Calculations on orthorhombic W2ZrPd4Ge2Si2 in Immm with DFT (LDA) (remark: doubtful: it includes the strain energy of another functional's geometry) yield an E_form of -0.41 eV per atom.

With DFT-PBEsol, we obtain for cubic CoIn4 in Im-3m a net spin moment of 0.00 μB per atom.

With hybrid DFT (HSE06), we obtain for monoclinic Cu2HgPbSe2Te2 in C2 (remark: doubtful: it includes the strain energy of another functional's geometry) an E_form of -0.24 eV per atom.

Measurements on unstrained Bi2SeO5 (Aem2) find a volume of 15.91 Å³/atom (293 K, diffraction). Calculations on α-Bi2SeO5 (biaxial ε_∥ = +1.5%, (010) plane) with r²SCAN+D3(BJ) yield an average volume per atom of 16.1 Å^3/atom.

Calculations on trigonal V3NbAl2N2 in P3m1 (biaxial ε_∥ = +3%, (11-20) plane) with DFT (r2SCAN) (remark: doubtful) yield a strain energy of 25.92 meV per atom.

Experimentally, Ga2O3 (beta, monoclinic, C2/m) has a band gap of 4.6 eV (powder, 300 K, diffuse reflectance). With mBJ, we obtain for CaIrO3-type Ga2O3 a computed bandgap of 3.64 eV.

With DFT (r2SCAN), we obtain for rhombohedral MgCd2Sn2Se5 in R-3m (R-3m ordering, 40% unlike pairs) an energy per atom referenced to the R3m-ordered phase with 20% unlike pairs of 0.218 meV per atom.

Calculations on ScYAl2O6 in P-3m1 with PBE0 yield a computed direct gap E_g,dir of 6.732 eV.

With MACE-MPA-0 (machine-learned potential), we obtain for tetragonal SbGaO2S in P4mm a frequency of the lowest Γ-point optical mode (negative values denote imaginary frequencies) of -47.97 cm-1.

When unstrained ReSTe (F-43m) is measured, the volume is 21.19 Å³/atom (diffraction). Calculations on cubic ReSTe in F-43m (-1.5% [110] uniaxial strain) with PET-OMAD-S (machine-learned potential) yield an average volume per atom of 20.9 Å^3/atom.

With DFT-PBEsol, we obtain for a nanosheet of VS2 a DOS spin polarization near E_F of -0.23 %.

With MACE-MPA-0 (machine-learned potential), we obtain for orthorhombic MoPd2Cu in Fmmm a bulk modulus B_0 of 189 GPa.

With hybrid DFT (HSE06), we obtain for monoclinic Cu4Ge2SeSTe4 in Cm a computed bandgap of 0.00 eV.

Calculations on tetragonal Cs3SeO4F in I4/mcm with SevenNet-0 (machine-learned potential) yield a bulk modulus B_0 of 20 GPa.

Calculations on trigonal HfVMo2N4 in P3m1 (biaxial ε_∥ = -1%, (0001) plane) with DFT (r2SCAN) yield an average volume per atom of 10.0 Å^3/atom.

With BEEF-vdW, we obtain for rhombohedral Cd3Be5Te8 in R3m (remark: doubtful: it includes the strain energy of another functional's geometry) an E_form of -0.28 eV per atom.